Calculated properties

Ti4MoCN4 (R3m) was studied in PET-OMat-S (machine-learned potential), where its isotropic shear modulus μ (Hill approximation) equals 145.2 GPa, its isotropic Young's modulus in the Voigt–Reuss–Hill (VRH) scheme equals 370.1 GPa, its C11 equals 470.5 GPa, its C12 equals 165.9 GPa, its C13 equals 185.2 GPa and its C33 equals 440.7 GPa.
ordered In0.5Sc0.5N (P-4m2) was studied in PBEsol, where its static relative permittivity equals 12.3.
Within r2SCAN, AlNbO4 (P-4m2) (remark: doubtful) is found to have a me* of 0.75 mₑ.
PdNi3 (Fm-3m) was studied in PET-OMat-S (machine-learned potential) (remark: without LO-TO splitting), where its highest phonon wavenumber at q = 0 (without LO–TO splitting) equals 229 cm⁻¹.
When AuCu3 (Pm-3m) is measured, the volume is 13.08 Å³/atom (diffraction). Within PBEsol, L12 AuCu3 (Pm-3m) is found to have a volume per atom of 12.8 Å³/atom.
YScInN3 (Cm) was studied in PBEsol0, where its calculated Eg (direct) equals 3.001 eV.
Within PBE+D3(BJ), HfTe2 (P-3m1) ((0001) in-plane biaxial strain of +2.4%) is found to have a volume per atom of 29.6 Å³/atom.
Within PBE, ordered In0.5Ga0.5P0.625As0.375 (Cm) (ordered Cm structure with 58% unlike-atom pairs) is found to have a ΔEf of -0.29 eV/atom.
CoPtAgAl (F-43m) (on the lattice of RuPtAgAl) was studied in r2SCAN, where its density of electronic states g(E) within roughly 0.2 eV on either side of the Fermi level equals 0.408 states/eV per atom, its Fermi velocity averaged over the Fermi surface equals 8.206 10⁵ m/s, its spin polarization around the Fermi energy equals -24.59 % and its maximum local spin moment equals 1.819 Bohr magnetons.
Within PBE, ordered In1.5Ga0.5NAs (R3m) is found to have a volume per atom of 21.0 Å³/atom.
orthorhombic LaScO3 (Pnma) (+3% uniaxial strain along [100]) was studied in r2SCAN, where its min. optical phonon freq. at Γ (imag. as negative) equals 89.71 cm⁻¹.
Within PET-OMat-S (machine-learned potential), Sc5In2N7 (R-3m) is found to have a min. optical phonon freq. at Γ (imag. as negative) of 70.92 cm⁻¹.
An atomically thin sheet of AuCl (ε_biax = -1% in plane) was studied in PBE, where its electron affinity equals 3.61 eV.
ordered In0.5Ga0.5P0.75As0.25 (R3m) was studied in LAK (remark: doubtful: it includes the strain energy of another functional's geometry), where its ΔEf equals -0.44 eV/atom.
Within LDA, H2InFeO4 (Pm) is found to have a maximum local spin moment of 3.916 Bohr magnetons.
ordered Zn2Sn0.5Si0.5O4 (F-43m) ([110]–[001] shear strain: +2.4%) was studied in PBEsol, where its calculated Eg (direct) equals 1.367 eV.
Within PW91, PbAl2ZrO6 (R32) is found to have a directionally averaged hole effective mass (harmonic mean) of 1.381 mₑ.
Sr2TiSnO6 (C2/m) was studied in rigid-ion Morse (force field) (remark: doubtful), where its volume per atom equals 12.7 Å³/atom.
Within PBE+U, Li5Mn3Si2O10 (P1) is found to have a volume per atom of 9.1 Å³/atom.
Co3GaSnS2 (R-3m) was studied in HSE06 (remark: doubtful: the step to a band edge, which was taken from another method's bands, may not hold here), where its calculated band gap equals 0.65 eV.
InB2Sb2As (Imm2) was studied in PET-OMat-S (machine-learned potential), where its isotropic shear modulus μ (Hill approximation) equals 47.40 GPa, its isotropic Young's modulus in the Voigt–Reuss–Hill (VRH) scheme equals 117.3 GPa, its polycrystalline Poisson's ratio ν (Hill average) equals 0.238, its empirical Vickers hardness estimate equals 7.157 GPa, its vL (polycrystal) equals 4.841 km/s and its polycrystalline shear wave velocity equals 2.840 km/s.
Within PBEsol, WZ GaAs (+1.2% uniaxial deformation along [0001]) is found to have a min. optical phonon freq. at Γ (imag. as negative) of 58.37 cm⁻¹.
Within PBEsol, InGa3Al2P6 (P-4m2) ((110) in-plane biaxial strain of -2%) (remark: doubtful) is found to have a ⟨ε∞⟩ of 9.944 and a n∞ (orientational average) of 3.153.
In3GaP4 (P3m1) was studied in PBEsol, where its cell parameter a equals 4.069 Å, its c equals 13.42 Å, its mass density equals 4.645 g/cm^3 and its mean NN distance equals 2.471 Å.